Simulation summary

[LAK] NaHgAs (space group P4/nmm): density of states within about 0.2 eV of the Fermi level = 0.137 states/eV per atom
[PBE] Pb3SnS2Se2 (space group Pmmm), -3% uniaxial strain along [100]: longest distance from Pb to its first shell of neighbours = 3.066 Å, mean transverse strain = 0.919 %
[PBEsol] Pt3Cd3Sn2 (space group Pm), +1% uniaxial strain along [001]: volume = 19 Å³/atom
[LDA] BN (boron nitride), two-dimensional structure, uniaxial Δa/a_0 = +2.4%, with a the shortest lattice vector: calculated band gap = 4.5 eV
[MACE-MPA-0 (machine-learned potential)] SiO₂ (silica) (space group P6₃22), under 8 GPa (remark: without LO-TO splitting): highest zone-center phonon frequency = 1302 cm-1; vs measured: SiO2 (rutile (stishovite), P42/mnm) at ambient pressure: highest zone-centre phonon 967 cm⁻¹ (Raman scattering)
[LDA] InCrO3 (space group R3c), +2% biaxial strain in the (11-20) plane, other dimensions held: largest spin moment on one atom = 3.047 μB; vs measured: InCrO3 (Pnma): ordered moment 2.5 μB (for Cr, at 1.5 K, by neutron diffraction, on a polycrystal)
[PBE] HfSnO4 (space group P-4m2), at 20 GPa: volume = 11 Å³/atom
[PBEsol] YAgSn (space group P-62m): bulk modulus = 84 GPa
[HSEsol] Cs₂SnI₆ (cesium hexaiodostannate) (space group Fm3̄m): calculated band gap = 0.6 eV
[PBE] Cu₂SnP₂Cl₂ (space group Fmm2): formation energy = -0.2 eV/atom
[rev-vdW-DF2] Si₄C₃Ge (space group Pmm2): volume = 14 Å³/atom
[GW (G0W0@PBE)] beta-gallium selenide (space group P6₃/mmc): calculated smallest direct gap = 1.788 eV; vs measured: smallest direct gap 1.97 eV (powder, diffuse reflectance)
[PBE] InVC₂ (space group P3m1), P3m1-ordered, unlike-pair fraction 40% (remark: doubtful: a label or description may not fit the structure that was computed): formation energy = 0.6 eV/atom
[HSE06] NaBiTi2O6 (space group R3), -0.8% uniaxial strain along [0001]: calculated smallest direct gap = 4.076 eV; vs measured: unstrained Bi0.5Na0.5TiO3 (rhombohedral perovskite, R3c): band gap 3.3 eV
[PBEsol] Sr₂ScNbO₆ (space group P4/mmm) (remark: doubtful): mean electron effective mass = 0.42 m_e
[PBE] ZrTi₂PtSi₄ (space group Pm): calculated band gap = 0.0 eV
[optB88-vdW] ScNbSn4 (space group I422), -0.75% biaxial strain in the (110) plane: density of states within about 0.2 eV of the Fermi level = 0.726 states/eV per atom
[B3LYP] AlP (aluminum phosphide) (space group P6₃/mmc): calculated band gap = 1.8 eV; vs measured: AlP (phase not stated): band gap 2.5 eV (at 0 or 4 K)
[rev-vdW-DF2] FeZnTe₂ (space group P4̄m2), biaxially strained by +1.2% in the (001) plane: lattice constant a = 4.089 Å, lattice constant c = 6.025 Å, density = 6.205 g/cm³, mean distance to the nearest neighbour = 2.663 Å, shortest distance from Te to its first shell of neighbours = 2.663 Å, longest distance from Te to its first shell of neighbours = 2.663 Å
[HSE06] Hf₄S₃Te₃Se₂, two-dimensional structure, in-plane ε_xx = ε_yy = -1% (remark: doubtful: the step to a band edge, which was taken from another method's bands, may not hold here): calculated band gap = 0.0 eV
[PBE] rock-salt indium arsenide: volume = 24 Å³/atom; vs measured: InAs (F-43m): volume 27.79 Å³/atom (diffraction)
[PBE] B2 ruthenium aluminide (space group Pm3̄m), biaxially strained by +3% in the (001) plane: calculated band gap = 0.0 eV; vs measured: unstrained RuAl (Pm-3m): band gap 0 eV (metallic, no gap)
[WC] TiVO₄, two-dimensional structure, uniaxial strain of -1.5% in the sheet plane, transverse to the shortest primitive vector: work function = 6.3 eV
[PBEsol] MgCd₂Hg₃Se₆ (space group P3m1): formation energy = -0.5 eV/atom